Computed values

ZnAl₂SiO₆ (R3) by HSE06 -> theoretical min. direct gap 6.808 eV
caesium lead bromide (CsPbBr₃) (R3̄c), (0001) biaxial strain, ε∥ = +3%, ε⊥ = 0 by evGW0@r2SCAN -> theoretical min. direct gap 3.458 eV
GeClBr (C2/m) by rVV10 (remark: doubtful: it relaxed to a cell whose proportions differ from the given one's by over 8%) -> theoretical min. direct gap 2.257 eV
Mg4InGaAs2N8 (Pm) by r2SCAN -> theoretical min. direct gap 2.377 eV
ZrS2 (P63mc), -3% biaxial strain in the (0001) plane by r2SCAN+D3(BJ) -> theoretical min. direct gap 1.921 eV
Ga₅P₂As₂Sb (I4̄m2) by r2SCAN -> theoretical min. direct gap 0.910 eV
Ga3AlN3As (R3m), on the lattice of Ga3AlN3P by HISS -> theoretical min. direct gap 0.784 eV
HgCd₃STe₃ (R3m) by TM (remark: doubtful: the gap is so narrow that the bands may be crossed or inverted) -> theoretical min. direct gap 0.049 eV
KNbSe₃ (R3̄) by HSE06 -> theoretical min. direct gap 1.765 eV
CdBe3S3Se (Pmm2), -3% uniaxial strain along [100] by HSE06 -> theoretical min. direct gap 3.562 eV, strain energy per atom 6.516 meV per atom, uniaxial normal stress (compression negative) -4.083 GPa
Ga₃PAs₂ (I4̄m2), +1.2% (001) biaxial strain by HSE06 -> theoretical min. direct gap 1.610 eV
Nowotny–Juza lithium zinc phosphide, pressure: 12 GPa by r2SCAN -> theoretical min. direct gap 2.999 eV
BaZrAsPO₈ (Cm), -1.6% (001) biaxial strain by HSE06 -> theoretical min. direct gap 6.055 eV
Ga₄CN₂O (I4̄2m), constrained to the Al₄CN₂O lattice by HSE06 -> theoretical min. direct gap 3.432 eV
SICl (P1) by HSE06+D3 -> theoretical min. direct gap 2.689 eV
Pb₃HgSTe₃ (R3m) by HSE06 -> theoretical min. direct gap 1.035 eV
MgZn₃O₄ (R3m) by mBJ -> theoretical min. direct gap 2.875 eV [measured: Mg0.25Zn0.75O (alloy, wurtzite, P63mc): band gap = 3.8 eV (film, 300 K, optical absorption)]
Ba₂AuO₂Cl (R3̄m), +2% (112̄0) biaxial strain by N12 -> theoretical min. direct gap 2.558 eV
K₃RbBeAs₂ (R3m) by r2SCAN+D3(BJ) -> theoretical min. direct gap 1.441 eV
In₂ScAlAs₄ (R3m), constrained to the In₂GaAlAs₄ lattice by PBEsol -> theoretical min. direct gap 1.021 eV
CdZnSSe (R3m) by r2SCAN+SOC -> theoretical min. direct gap 1.166 eV [measured: Cd0.5Zn0.5S0.5Se0.5 (wurtzite, P63mc): band gap = 2.43 eV (film, 300 K, optical transmission)]
Cd₄Hg₂Se₂TeS₃ (C2), pressure: 2 GPa by DSH+SOC -> theoretical min. direct gap 1.284 eV
GaAl₄PAs₄ (Imm2), pressure: 1.5 GPa by DD-RSH-CAM -> theoretical min. direct gap 2.409 eV
Hf₃PbO₈ (P4̄3m) by r2SCANh -> theoretical min. direct gap 3.681 eV